Computed values

With PBEsol+D3, we obtain for trigonal MgO₂Zn (#156) (uniaxial strain ε = +4.5% along [0001]) a CBM effective mass of 0.24 m_0.
Calculations on brucite (H₂MgO₂) (+3.6% [112̄0]/[11̄00] shear strain) with GW (G0W0 from PBE) yield a calculated direct band gap of 7.532 eV.
With PBEsol, we obtain for NaCl-type CaSe (uniaxial strain ε = +1.5% along [001]) a Poisson's ratio (Voigt–Reuss–Hill average) of 0.222, a polycrystalline longitudinal sound velocity of 4.957 km/s, a vt (polycrystal) of 2.962 km/s and a Debye temperature from elastic constants of 331.5 K.
Calculations on α-Pt₂Si (biaxial ε∥ = +1%, (001) plane) with PBE yield a D(E) averaged from about 0.2 eV below to about 0.2 eV above EF of 0.287 states/eV per atom, a mean Fermi speed of 9.181 10⁵ m/s, an energy relative to the unstrained structure of 3.074 meV per atom and a direction-averaged in-plane stress σip (positive for tension) of 2.926 GPa.
With PBE, we obtain for tetragonal MoTaW₂ (#123) a mean atomic volume of 16 Å^3/atom.
Calculations on rhombohedral Br₂Hg (#166) with HSE06 yield a calculated direct band gap of 2.531 eV. As measured, Br2Hg (Cmc21) has a band gap of 3.5 eV.
With r²SCAN, we obtain for zinc-blende CdS a mean atomic volume of 26 Å^3/atom. Experiment gives it a volume of 24.81 Å³/atom (diffraction).
Calculations on hexagonal GaTi₂ (#194) with PBEsol yield a D(E) averaged from about 0.2 eV below to about 0.2 eV above EF of 1.175 states/eV per atom.
With PET-OMAD-S+D3(BJ) (machine-learned potential), we obtain for hexagonal TeZn (#186) (uniaxial strain ε = +1.6% along [0001]) an energy relative to the unstrained structure of 1.896 meV per atom and a uniaxial stress (tension positive) of 1.397 GPa.
With PBEsol, we obtain for tetragonal Ru₂TaTi (#123) (remark: without LO-TO splitting) a top zone-centre optical mode of 275 1/cm.
Calculations on AgCuAl2 (P4/mmm) with PBE yield a lowest zone-center optical phonon frequency (negative if imaginary) of 59.06 1/cm.
Calculations on trigonal SSeZn₂ (#156) (biaxial ε∥ = -1%, (0001) plane) with PBE+D3(BJ) yield a mean atomic volume of 21 Å^3/atom.